We ran DFT (r2SCAN) on ordered Zn$_{0.5}$Cd$_{0.5}$S$_{0.5}$Se$_{0.5}$ [Pm] (ε_[010] = +1%, uniaxial) and found that its cell parameter a is 7.070 Å, its lattice constant b is 4.093 Å, its c-axis length is 7.078 Å, its ρ is 4.985 g/cm^3, its average nearest-neighbor distance is 2.434 Å and its shortest Cd–X distance (X in the first shell) is 2.534 Å.
We ran DFT (PBEsol) on HfNiSi$_{2}$ [Pmn2$_{1}$] (+2.25% biaxial strain in (001), no Poisson relaxation) and found that its average nearest-neighbor distance is 2.474 Å, its shortest Ni–X distance (X in the first shell) is 2.395 Å and its first-shell Ni bond distance (max.) is 2.590 Å.
We ran GW (G₀W₀@PBE) on altaite (lead telluride) and found that its calculated E$_{g}$^dir is 1.156 eV. As measured, it has a smallest direct gap of 0.32 eV (rocksalt, 300 K).
We ran PBE+D3(BJ) on SnReS$_{4}$ [P-6m2] (under uniaxial strain of +3% in the [1-100] direction, other dimensions fixed) and found that its average nearest-neighbor distance is 2.505 Å, its shortest Sn–X distance (X in the first shell) is 2.577 Å and its first-shell Sn bond distance (max.) is 2.593 Å.
When Th$_{2}$Zn$_{17}$ [R-3m] (constrained to the Th$_{2}$Co$_{17}$ lattice) is calculated with DFT (PBEsol), the average nearest-neighbor distance is 2.418 Å and the Zn-site bond distance averaged over the first neighbor shell is 2.489 Å.
We ran EAM (force field) on Co [Fm-3m] (+2.4% biaxial strain in the (001) plane, other dimensions held) and found that its strain-induced change in total energy is 16.88 meV per atom and its avg. in-plane stress (+ = tension) is 9.455 GPa.
We ran rev-vdW-DF2 on tantalum diarsenide [I4/mmm] and found that its electronic density of states near the Fermi level (within about 0.2 eV) is 0.470 states/eV per atom and its mean magnitude of the group velocity on the Fermi surface is 8.737 10⁵ m/s.
We ran PW91 on La2NP [R-3m] (-1% biaxial strain in the (0001) plane) (remark: doubtful) and found that its electronic density of states near the Fermi level (within about 0.2 eV) is 0.142 states/eV per atom.
We ran DFT (PBEsol) on TaSi$_{7}$C$_{4}$Ge$_{4}$ [P3m1] and found that its electronic density of states near the Fermi level (within about 0.4 eV) is 0.304 states/eV per atom.
When CrTi$_{2}$VC$_{4}$ [C2/m] (+1.6% biaxial strain parallel to (100)) is calculated with MACE-MPA-0 (machine-learned potential), the strain-induced change in total energy is 7.843 meV per atom and the avg. in-plane stress (+ = tension) is 8.375 GPa.
We ran MS2 on anatase hafnium oxide [I4$_{1}$/amd] and found that its energy relative to the fluorite phase is -25.50 meV per atom.
When ordered Hf$_{0.5}$Ti$_{0.5}$O$_{2}$ [P-4m2] (constrained to the HfSnO$_{4}$ lattice) is calculated with GW (G₀W₀@PBE), the calculated E$_{g}$^dir is 3.755 eV.
When AuAgCl$_{2}$ [R3m] is calculated with DFT (PBEsol), the average nearest-neighbor distance is 2.545 Å, the cell parameter a is 4.021 Å, the c-axis length is 19.83 Å and the ⟨d⟩ from the Cl site to its 4 NNs is 2.693 Å.
We ran DFT (PBE) on BaSiSO$_{6}$ [F-43m] and found that its ρ is 4.970 g/cm^3, its average nearest-neighbor distance is 1.877 Å, its cell parameter a is 7.320 Å and its ⟨d⟩ from the Si site to its 6 NNs is 1.886 Å.
We ran MACE-MPA-0 (machine-learned potential) on NaNbSeS [P-6m2] (ε_[0001] = -1.5%, uniaxial) and found that its atomic volume is 19 Å3/atom.
When ordered Si$_{0.5}$Ge$_{0.5}$ [R-3m] (under uniaxial strain of +3% in the [11-20] direction, other dimensions fixed) is calculated with DFT (PBE) (remark: doubtful: the gap is so narrow that the bands may be crossed or inverted), the calculated band-gap energy is 0.1 eV. Experimentally, Si0.5Ge0.5 (alloy, amorphous) has an optical gap of 1.45 eV (film, hydrogenated a-Si,Ge:H, about 50 at.% Ge, glow discharge, Tauc plot).
We ran DFT (PBE) on InGaAlN$_{3}$ [Cc] and found that its cell parameter a is 9.932 Å, its lattice constant b is 5.719 Å, its c-axis length is 5.329 Å, its ρ is 5.563 g/cm^3, its average nearest-neighbor distance is 1.961 Å and its conventional-cell β is 90.08 degrees.
When ordered Ga$_{0.4}$Al$_{0.6}$P [I-4m2] (at 4.5 GPa) is calculated with DFT (PBE), the lowest ω$_{opt}$(Γ) (< 0 if imaginary) is 79.81 cm⁻¹, the mean high-frequency relative permittivity is 8.897 and the mean long-wavelength refractive index is 2.983.
When anti-CdCl2-type cesium oxide [R-3m] (-3.6% biaxial strain parallel to (0001)) is calculated with WC (remark: doubtful), the harmonic mean of the directional hole effective masses is 2.164 m_e.
We ran DFT (PBEsol) on CaPbO3 [I4/mcm] and found that its ΔE$_{f}$ is -1.7 eV per atom.
We ran DFT (PBEsol) on SmLaSb$_{2}$Te$_{2}$ [P4mm] and found that its cell parameter a is 4.341 Å, its c-axis length is 9.301 Å, its ρ is 7.467 g/cm^3 and its average nearest-neighbor distance is 3.140 Å.
We ran DFT (PBEsol) on Al2Te3 [Cc] and found that its Te-site bond distance averaged over the first neighbor shell is 2.642 Å.
We ran PET-MAD-S 1.6 (machine-learned potential) on CdSiBi2 [P3m1] and found that its ΔE$_{f}$ is 0.3 eV per atom.
We ran DFT (PBEsol) on Rb$_{2}$GeS$_{3}$ [C2/m] (+4.5% biaxial strain parallel to (001)) and found that its atomic volume is 32 Å3/atom. Measurements on unstrained Rb2GeS3 (C2/m) find a volume of 30.40 Å³/atom (296 K, diffraction).
We ran SevenNet-l3i5 (machine-learned potential) on Ge3Sc2Se3Te3 [C2/m] and found that its lowest ω$_{opt}$(Γ) (< 0 if imaginary) is -89.18 cm⁻¹.
We ran DFT (PBEsol) on SiC [Pmma] and found that its electronic density of states near the Fermi level (within about 0.2 eV) is 0.191 states/eV per atom.
We ran DFT (r2SCAN) on SiO2 [I4/mmm] (-1% uniaxial strain along [100]) and found that its atomic volume is 17 Å3/atom. Experimentally, unstrained SiO2 (P3221) has a volume of 12.56 Å³/atom (diffraction).
We ran DFT (LDA) on NaFeAsO4 [Pnma] (remark: not the ground state) and found that its net magnetization is 0.6 μB per atom.
When ZnZrI$_{6}$ [R3] ([11-20], [1-100] shear strain component = +3%) is calculated with PBE+D3(BJ), the harmonic mean of the directional hole effective masses is 0.692 m_e, the strain-induced change in total energy is 0.881 meV per atom and the tangential stress is 0.257 GPa.
When TiO2 [P42/nmc] is calculated with DFT (PBEsol) (remark: doubtful: the cell is unstable against strain in DFT), the elastic stiffness constant C$_{11}$ is 289.4 GPa, the elastic stiffness constant C$_{12}$ is 337.6 GPa, the elastic stiffness constant C$_{13}$ is 65.76 GPa, the elastic stiffness constant C$_{33}$ is 182.2 GPa and the elastic stiffness constant C$_{44}$ is -168.0 GPa.
We ran DFT (PBEsol) on Zn$_{2}$HfSnO$_{6}$ [R3] (at 16 GPa) and found that its harmonic mean of the directional hole effective masses is 2.845 m_e.
We ran PET-OMat-S (machine-learned potential) on Ti$_{3}$C$_{2}$Si MAX phase (under uniaxial strain of +1% in the [1-100] direction, other dimensions fixed) and found that its strain-induced change in total energy is 1.248 meV per atom and its σ$_{uniaxial}$ (tensile > 0) is 3.252 GPa.